Na2VO(P2O7) (P21/c): calculated and measured properties

Volume
- calculated, r2SCAN+U: 12.24 Å³/atom
- measured: 12.26 Å³/atom (diffraction)